Simulation summary

| formula | space group | method | cell volume per atom [Å³/atom] | experiment |
|---|---|---|---|---|
| Na10CaPdSc4In2O16 | P-1 | r2SCAN+rVV10 | 12.4 | - |
| Na2Pb2Te3 | R-3m | r2SCAN+rVV10 | 32.8 | - |
| C40 NbSi2 | P6222 | PBEsol | 14.4 | volume 14.60 Å³/atom (diffraction) |
| orthorhombic BaOs$_{2}$Si$_{2}$ | Fddd, orthorhombic | revTPSS | 20.1 | - |